Within PET-OMAD-S+D3(BJ) (machine-learned potential), Cd2Zn3S2Se3 in Imm2 is found to have a volume of 22.5 Å³/atom. Within HSE06, InCdLiSe₃ in Cm, #8 is found to have a volume of 27.2 Å³/atom. MoHfO₄ in I4₁/amd, #141 was studied in r²SCAN+D3(BJ)-ATM, where its volume equals 10.3 Å³/atom. Within PBEsol, Cs₂ClF in P4/mmm, #123 is found to have a volume of 35.0 Å³/atom. Within PBEsol, InAgIrMg in F4̄3m, #216 is found to have a volume of 16.8 Å³/atom. Within PBEsol, Sr2NiSi3 in P-62m is found to have a volume of 21.3 Å³/atom. HfZrTi6Pd8In4Sb4 in C2 was studied in r2SCAN, where its volume equals 20.1 Å³/atom. Within HSE06+D3(BJ), U2SO3Cl4 in R3m is found to have a volume of 21.1 Å³/atom. Al₃Ga₂InSb₂P₄ in P1, #1 was studied in r2SCAN, where its volume equals 23.8 Å³/atom. Pt₆Co₇ in R3̄m, #166 was studied in MACE-MPA-0 (machine-learned potential), where its volume equals 13.2 Å³/atom. Within r2SCAN, AuCs₃O in P6₃/mmc, #194 is found to have a volume of 38.0 Å³/atom. Experiment gives it a volume of 37.49 Å³/atom (diffraction). Al₄P₂BiAs in I4̄, #82 was studied in WC, where its volume equals 23.8 Å³/atom.